We ran r2SCAN+rVV10 on Ba3V2O3S4 (P6_3) and found that its atomic volume is 21.9 Å3/atom. Experimentally, it has a volume of 22.12 Å³/atom (293 K, diffraction).

We ran DFT-r2SCAN on Cu2SnSe2S (Cc) and found that its atomic volume is 22.1 Å3/atom.

When scandium aluminum nitride (Sc6Al2N) (Fm-3m) is calculated with DFT-PBEsol, the atomic volume is 18.8 Å3/atom.

We ran r2SCAN+U on NiSiO3 (C2/c) and found that its atomic volume is 10.7 Å3/atom.

We ran DFT-HSE06 on rutile TiO2 (P42/mnm) and found that its atomic volume is 10.3 Å3/atom. Measurements on it find a volume of 10.41 Å³/atom (diffraction).

We ran r2SCAN+rVV10 on simple cubic P and found that its atomic volume is 14.4 Å3/atom. When P (Cmce) is measured, the volume is 19.03 Å³/atom (293 K, diffraction).

When copper beryllium gallium selenide (CuBe2GaSe4) (I-42m) is calculated with DFT-r2SCAN, the atomic volume is 19.4 Å3/atom.

We ran r2SCAN+rVV10 on NaInSi2O6 (C2/c) and found that its atomic volume is 11.5 Å3/atom. Experiment gives it a volume of 11.59 Å³/atom (diffraction).

When Ba2TeCl2 (P-3m1) is calculated with r2SCAN+rVV10, the atomic volume is 36.6 Å3/atom.

When indium fluoride (InF3) (R-3c) is calculated with DFT-r2SCAN, the atomic volume is 14.8 Å3/atom. When InF3 (R-3c) is measured, the volume is 15.19 Å³/atom (diffraction).

When ZnGeBiAs (I212121) is calculated with r2SCAN+rVV10, the atomic volume is 26.4 Å3/atom.

When CaCuAs (P63/mmc) is calculated with DFT-r2SCAN, the atomic volume is 19.8 Å3/atom.

When dysprosium nickel silicide (Dy6Ni2Si) (Immm) is calculated with DFT-r2SCAN, the atomic volume is 23.9 Å3/atom.

When CuAu-ordered Ga2AsP (P-4m2) is calculated with DFT-HSE06, the atomic volume is 21.6 Å3/atom.

When Ruddlesden-Popper K3Mn2F7 is calculated with DFT-HSE06, the atomic volume is 15.9 Å3/atom.

We ran DFT-r2SCAN on MnFe3Al4 (I4/mmm) and found that its atomic volume is 12.8 Å3/atom.

We ran DFT-r2SCAN on yttrium bismuth oxide (YBiO4) (P4/nbm) and found that its atomic volume is 13.1 Å3/atom.

We ran DFT-HSE06 on NaLa(CO3)2 (Pmc2_1) and found that its atomic volume is 12.1 Å3/atom.

We ran r2SCAN+rVV10 on orthorhombic Bi2SiO5 (Cmc2_1) and found that its atomic volume is 13.7 Å3/atom.

We ran optB86b-vdW on TiSb2H (R3m) and found that its atomic volume is 18.7 Å3/atom.

When orthorhombic NiGe (Pnma) is calculated with r2SCAN+rVV10, the atomic volume is 13.2 Å3/atom. In the lab, it shows a volume of 13.40 Å³/atom (diffraction).

We ran DFT-r2SCAN on La2Ni2In intermetallic (P4/mbm) and found that its atomic volume is 22.5 Å3/atom.

When Sn2SiTe6 (C2/c) is calculated with r2SCAN+rVV10, the atomic volume is 36.3 Å3/atom.

We ran DFT-r2SCAN on scandium hafnium antimonide (ScHf2Sb) (Cmcm) and found that its atomic volume is 22.3 Å3/atom.